Computed values

DFT-PBE predicts that rock-salt GaP [Fm-3m] has a density of states within about 0.2 eV of the Fermi level of 0.561 states/eV per atom, a mean Fermi velocity of 8.125 10⁵ m/s and an energy relative to the zinc blende structure of 402.8 meV/atom.

DFT-PBEsol gives ordered Mg$_{0.5}$Cd$_{0.25}$Zn$_{0.25}$O [C2/m] (-1% biaxial strain parallel to (100)) a lattice constant a of 10.81 Å, a lattice constant b of 6.143 Å, a lattice constant c of 7.499 Å, a density of 5.812 g/cm³, a mean distance to the nearest neighbour of 2.139 Å and a shortest distance from Mg to its first shell of neighbours of 2.152 Å.

DFT-PBE predicts that Ba2ZrPbO6 [Fm-3m] has a bulk modulus of 126 GPa.

DFT-PBE gives NbNa$_{3}$O$_{8}$ [I-42m] (+1% biaxial strain parallel to (001)) a lattice constant a of 6.277 Å, a lattice constant c of 8.024 Å, a density of 3.045 g/cm³, a mean distance to the nearest neighbour of 1.772 Å, a shortest distance from Na to its first shell of neighbours of 2.397 Å and a longest distance from Na to its first shell of neighbours of 2.426 Å.

DFT-PBEsol predicts that HfSiC$_{2}$ [P6$_{3}$mc] has a hole mass (harmonic mean over directions) of 1.268 m_e.

In the lab, SnO2 (P42/mnm) shows a band gap of 3.7 eV (n-type). LDA (VWN) predicts that anatase-type tin dioxide has a theoretical band gap of 1.1 eV.

MACE-MPA-0 (machine-learned potential) predicts that FeNi$_{3}$Si$_{4}$ [R3] has a shear modulus (Hill average) of 92.49 GPa, a Young's modulus (Hill average) of 241.3 GPa, an elastic constant C11 of 326.2 GPa, an elastic constant C12 of 140.7 GPa, an elastic constant C13 of 150.3 GPa and an elastic constant C33 of 315.7 GPa.

In the lab, ZrCl4 (P2/c) shows a = 6.361, b = 7.407, c = 6.256 Å (X-ray diffraction, on the paper's own axes). In the lab, unstrained ZrCl4 (P2/c) shows a density of 2.8 g/cm³ (298 K). PBE+D3(BJ) gives ZrCl4 [P2/c] (-1.2% biaxial strain in the (001) plane) a lattice constant a of 6.249 Å, a lattice constant b of 7.318 Å, a lattice constant c of 6.220 Å, a density of 2.859 g/cm³, a mean distance to the nearest neighbour of 2.395 Å and a shortest distance from Zr to its first shell of neighbours of 2.325 Å.